* chalcopyrite CdGeAs2, neutral V_As center, As-rich: r²SCAN+rVV10 E_form 2.07 eV
* tetragonal W7Ta(101) surface (space group P4/mmm), TaW termination above 2 W: r²SCAN E_vac − EF 3.94 eV
* orthorhombic Nb8BaO14(100) surface (space group Pbam), 3 O termination above O: r²SCAN azimuthally averaged tensile surface stress -3.0 N/m
* orthorhombic Fe3Sr2O3Se2(010) surface (space group Pbam), Se termination above Sr, from the bulk band edges: r²SCAN electron affinity (EA) 2.37 eV
* NiAs-type NiTe (space group P6_3/mmc): r²SCAN V/N 18.5 Å^3/atom; vs expt.: volume 18.45 Å³/atom (diffraction)
* MAB phase AlMn2B2(001) surface, a half-occupied layer of AlB2 termination above 2 Mn: r²SCAN change in distance of the outermost Al atoms from the slab midplane on relaxation -0.02 Å, change in distance of the outermost B atoms from the slab midplane on relaxation 0.02 Å
* monoclinic ZrO2 (space group P2_1/c), Ti_Zr-Y_Zr pair: PBE0 (remark: the host may rearrange around Ti_Zr–Y_Zr(+1)) (0/+1) charge transition level above the VBM 0.70 eV
* Ga2O3, V_Ga-mediated Y_Ga diffusion, β-phase, q = -3: r²SCAN (remark: r2SCAN's barrier changed by +0.34 eV from the smaller supercell to the larger, so it may not be converged in the cell's size; In r2SCAN a form with the empty site further from the guest, or the host further rearranged, lies up to 0.2 eV below the lowest compact form; this method missed its lab check) diffusion barrier along [0 1 0] 1.85 eV